compound & space group & system & experiment & functional & volume [Å³/atom] \\
\hline
VPO5 & P42/mbc & -1% uniaxial strain along [001] & unstrained VPO5 (Pnma): volume 11.87 Å³/atom (diffraction) & r²SCAN & 13 \\
Ir4Rh4Zn4Al3In & P-42m & - & - & r²SCAN & 14 \\
Cu$_{4}$MgP$_{2}$ & R$\bar{3}$m & +2% uniaxial strain along [11-20] & - & PBEsol & 13 \\
nickel(II) oxide (NiO) & R$\bar{3}$m & +0.75% uniaxial strain along [1-100] & unstrained NiO (Fm-3m): volume 9.12 Å³/atom (diffraction) & PBEsol+U & 9 \\
C$_{5}$H$_{4}$N$_{2}$O$_{2}$ & P2$_{1}$/m & - & volume 10.17 Å³/atom (293 K, diffraction) & vdW-DF3-opt1 & 9 \\
ZrTiIr6 & Fm-3m & +1.6% uniaxial strain along [001] & - & TM & 15 \\
tungsten titanium molybdenum telluride W₂TiMoTe₈ & P3m1 & -0.8% axial strain in the [1-100] direction & - & r2SCAN+rVV10 & 26 \\
Co$_{4}$NbTa & P$\bar{3}$m1 & - & - & r²SCAN & 13 \\
27H-silicon carbide & - & -0.5% uniaxial strain along [11-20] & unstrained SiC (24-layer polytype, R3m): volume 10.37 Å³/atom (diffraction) & r2SCAN+D4 & 10 \\
Al$_{6}$Co$_{5}$ & Immm & - & - & BEEF-vdW & 13 \\
AlCo$_{3}$S$_{4}$ & I$\bar{4}$2m & - & - & MACE-MPA-0 (machine-learned potential) & 17 \\
AlTa$_{2}$C & P6$_{3}$/mmc & at 15 GPa & - & PET-OMat-S (machine-learned potential) & 14 \\